Computed values

With PBE, we obtain for rutile TiO2 a mean atomic volume of 11 Å^3/atom. In the lab, it shows a volume of 10.39 Å³/atom (300 K, diffraction).
With PBE+D3(BJ), we obtain for montroydite (HgO) an a-axis lattice constant of 6.715 Å, a unit cell dimension b of 5.573 Å, a c-axis lattice parameter of 3.620 Å and a density ρ of 10.62 g/cm^3. Experiment gives HgO (Pnma) a = 6.613, b = 5.521, c = 3.522 Å (diffraction, on the paper's own axes) and a density of 11.14 g/cm³ (293 K, red form).
With rigid-ion Morse (force field), we obtain for Sr2ZrSnO6 (Amm2) (at 2 GPa) a mean atomic volume of 14 Å^3/atom.
With PBE+D3(BJ), we obtain for In2GaTe2S2 (Pm) (under uniaxial strain of +1% in the [100] direction) an a-axis lattice constant of 7.446 Å, a unit cell dimension b of 4.078 Å, a c-axis lattice parameter of 13.11 Å, a density ρ of 5.168 g/cm^3, an average distance from each atom to its closest neighbor of 2.584 Å and a d_min(Ga–first shell) of 2.268 Å.
Calculations on HfVMn (Imma) with LDA (VWN) yield a N(E) within ~0.2 eV of EF of 0.704 states/eV per atom.
With HSE06@PBE, we obtain for BaO2 (Pnma) (at 1.5 GPa) a calculated energy band gap of 5.3 eV.
Calculations on Cd4SSe2Te (P3m1) with Stillinger-Weber (force field) (remark: without LO-TO splitting) yield a highest optical phonon frequency at Γ of 351 cm⁻¹.
Calculations on ordered Ga0.5Al0.5N (P3m1) (under uniaxial strain of +1% in the [11-20] direction) with PBEsol yield a minimum optical phonon frequency ω_min at the Γ point (imaginary modes negative) of 181.0 cm⁻¹, a relative permittivity εr (electronic contribution, averaged over directions) of 5.143 and a direction-averaged n(0) of 2.268. Measurements on Ga0.5Al0.5N (alloy, P63mc) find an electronic permittivity of 4.4 (film, in the basal plane, infrared ellipsometry).
With PBE+D3(BJ), we obtain for LuAuSn (F-43m) (under uniaxial strain of -0.8% in the [001] direction) a N(E) within ~0.2 eV of EF of 0.076 states/eV per atom.
Calculations on FeCoPtNi (Pm) (under uniaxial strain of -0.75% in the [100] direction) with PBEsol yield an a-axis lattice constant of 6.942 Å, a unit cell dimension b of 2.620 Å, a c-axis lattice parameter of 8.587 Å, a density ρ of 12.85 g/cm^3, an average distance from each atom to its closest neighbor of 2.480 Å and a d_min(Co–first shell) of 2.456 Å.
With PET-MAD-S 1.6 (machine-learned potential), we obtain for chalcopyrite CuInS2 (I-42d) (+1% biaxial strain in the (001) plane) a mean atomic volume of 21 Å^3/atom. Experiment gives unstrained CuInS2 (I-42d) a volume of 21.20 Å³/atom (diffraction).
With PET-OMat-S (machine-learned potential), we obtain for AlTiCN (P4/mmm) a bulk modulus B0 of 244 GPa.